Calculated properties

rSCAN gives InN5Sc4 (space group R-3m, #166) a calculated E_gap of 0.82 eV.
GW (G₀W₀@PBEsol) gives B4 magnesium monoxide a calculated E_gap of 5.68 eV. When MgO (magnesia, Fm-3m) is measured, the band gap is 7.8 eV.
HSE06@PBE predicts that Li2NbO6Ta (space group R3, #146) has a calculated E_gap of 5.44 eV.
rVV10 predicts that HfMoSe2Te2 (space group P2/m) has a calculated E_gap of 0.00 eV.
DFT-LDA gives a sheet of diantimony tritelluride (+3% in-plane biaxial strain) a calculated E_gap of 0.37 eV.
DFT (PBE) gives Pd3Nb2S8 (space group Pbam) (-0.75% biaxial strain in the (001) plane) a calculated E_gap of 0.64 eV.
DFT (PBE) predicts that cadmium selenogallate (space group P1, #1) has a calculated E_gap of 0.69 eV. In the lab, CdGa2Se4 (I-4) shows a band gap of 2.43 eV.
HSE06@PBE gives a sheet of GeSeSnTe (+2% uniaxial strain along the shortest lattice vector) a calculated E_gap of 1.07 eV.
PBE+D3(BJ) gives CdI2-type hafnium(IV) sulfide ((0001) in-plane biaxial strain of +3%, no out-of-plane cell relaxation) a calculated E_gap of 1.08 eV. As measured, unstrained HfS2 (P-3m1) has a band gap of 1.7 eV.
GW (G₀W₀@PBE) predicts that sodium bismuth disulfide (space group R-3m, #166) ((0001) in-plane biaxial strain of +1.6%) has a calculated E_gap of 2.01 eV. When NaBiS2 (alloy, Fm-3m) is measured, the band gap is 1.4 eV (nanostructure, optical absorption).
HSE06@PBE predicts that GeO8Si3 (space group C2/m, #12) ((100) in-plane biaxial strain of +2%, no out-of-plane cell relaxation) has a calculated E_gap of 5.28 eV.
HSE06@PBE gives Ga3AsP2O12 (space group C2) (+1.6% biaxial strain in the (001) plane) a calculated E_gap of 5.79 eV.
GW (G₀W₀@PBE) gives Hf2S3Se3Ti (space group P3m1, #156) ((0001) in-plane biaxial strain of +2.4%) a calculated E_gap of 0.93 eV.
HSE06@PBE predicts that MgO2Zn (space group Pm, #6) (+2.25% [001]/[010] shear strain) has a calculated E_gap of 3.44 eV. Experimentally, Mg0.5Zn0.5O (alloy) has a band gap of 4.5 eV (film, metastable solid solution).
DFT-LDA predicts that hexagonal dilithium peroxide (space group P6_3/mmc, #194) ((0001) in-plane biaxial strain of +1.5%) has a calculated E_gap of 2.17 eV. As measured, unstrained LiO (P63/mmc) has an optical gap of 3.0 eV (powder, 295 K, UV/Vis diffuse reflectance).
DFT (PBEsol) gives Au4BrN (space group I-4m2, #119) (at the lattice parameters of Au4NCl) a calculated E_gap of 0.00 eV.
r2SCAN meta-GGA predicts that Ti2Pt2SiGe (space group P-4m2) (-1.2% uniaxial strain along [100]) has a calculated E_gap of 1.02 eV.
PBE0 gives Pb2SeSnTe2 (space group P-3m1, #164) (+2.4% uniaxial deformation along [11-20], cell otherwise fixed) a calculated E_gap of 1.05 eV.
PBE0 predicts that Br6K5Rb (space group C2/m, #12) has a calculated E_gap of 6.38 eV.
DFT (PBE) gives Ge3Nb5 (space group I4/mcm, #140) ((001) in-plane biaxial strain of -2%) a calculated E_gap of 0.00 eV. Experiment gives unstrained Ge3Nb5 (I4/mcm) a band gap of 0 eV (a metal, no gap).
DFT-LDA gives SnSiC2 (space group Pmm2) a calculated E_gap of 0.00 eV.
HSE06@PBE predicts that I2KLiO8 (space group R-3m, #166) (at p = 5 GPa) has a calculated E_gap of 3.91 eV.
DFT-LDA gives Ag2InGaTe4 (space group C2) a calculated E_gap of 0.19 eV. In experiments on AgGa0.5In0.5Te2 (alloy, I-42d), the band gap is 1.12 eV (film, 295 K, optical absorption edge).
PBE0@PBE gives Mg2Cl3Br (space group P3m1) a calculated E_gap of 6.57 eV.